Simulation summary

Q: What does r2SCAN+D3(BJ)-ATM give for gold(III) bromide [P-1] (pressurized to 3 GPa)?
A: The V/N is 26.7 Å^3/atom.
Measurements on AuBr3 (P21/c) at ambient pressure find a volume of 30.66 Å³/atom (diffraction).

Q: What does hybrid DFT (HSE06) give for the barium silver selenide BaAg2Se2 [P-3m1]?
A: The V/N is 26.9 Å^3/atom.

Task: estimate the optB88-vdW result for the magnesium zirconium nitride MgZr3N [Pmmm] (-3.6% biaxial (100) strain at constant perpendicular cell length).
Answer: density of states within about 0.2 eV of the Fermi energy 0.547 states/eV per atom

Q: What does DFT (PBEsol) give for the calcium gallium oxide Ca2Ga2O5 [Fmmm]?
A: The mean high-frequency relative permittivity is 3.944 and the directionally averaged long-wavelength refractive index is 1.986.

Q: What does DFT (PBEsol) give for the hafnium niobium iridium oxide Hf2NbIrO8 [Cmm2] (remark: doubtful)?
A: The electron band mass is 0.64 m_0.

Task: estimate the DSH result for CaBiO2I [I4mm].
Answer: calculated Eg (direct) 3.689 eV and median energy of optical excitations 7.503 eV

Task: estimate the MACE-MPA-0 (machine-learned potential) result for the cesium vanadium chloride CsVCl6 [F-43m].
Answer: Hill shear modulus 0.57 GPa, Hill Young's modulus EH 1.54 GPa, C11 2.38 GPa, C12 1.46 GPa, C44 0.66 GPa and Poisson's ratio (Hill) 0.355

Task: estimate the DFT (r2SCAN) result for Ag3PSe4 [Pmn2_1].
Answer: heat of formation -0.16 eV per atom

Q: What does PET-OMAD-S (machine-learned potential) give for ordered MgS0.2Te0.8 [I-4m2]?
A: The heat of formation is -0.92 eV per atom.

Task: estimate the DFT (PBEsol) result for the magnesium palladium antimonide Mg2Pd3Sb [P-3m1] (+2.4% biaxial (0001) strain at constant perpendicular cell length).
Answer: lowest zone-center optical phonon frequency (negative if imaginary) 56.82 cm-1

Task: estimate the SevenNet-l3i5 (machine-learned potential) result for the Hf-Rh-Cu compound Hf3Rh2Cu [P4/mmm] (remark: doubtful: it relaxed to a cell whose proportions differ from the given one's by over 8%).
Answer: Hill shear modulus 22.96 GPa, Hill Young's modulus EH 65.72 GPa, C11 172.6 GPa, C12 147.0 GPa, C13 152.4 GPa and C33 196.1 GPa

Q: What does PET-MAD-S 1.6 (machine-learned potential) give for the copper indium gallium telluride Cu2InGaTe4 [I-42m] ((001)-plane biaxial strain: +0.5%) (remark: without LO-TO splitting)?
A: The highest phonon wavenumber at q = 0 (without LO–TO splitting) is 209 cm-1.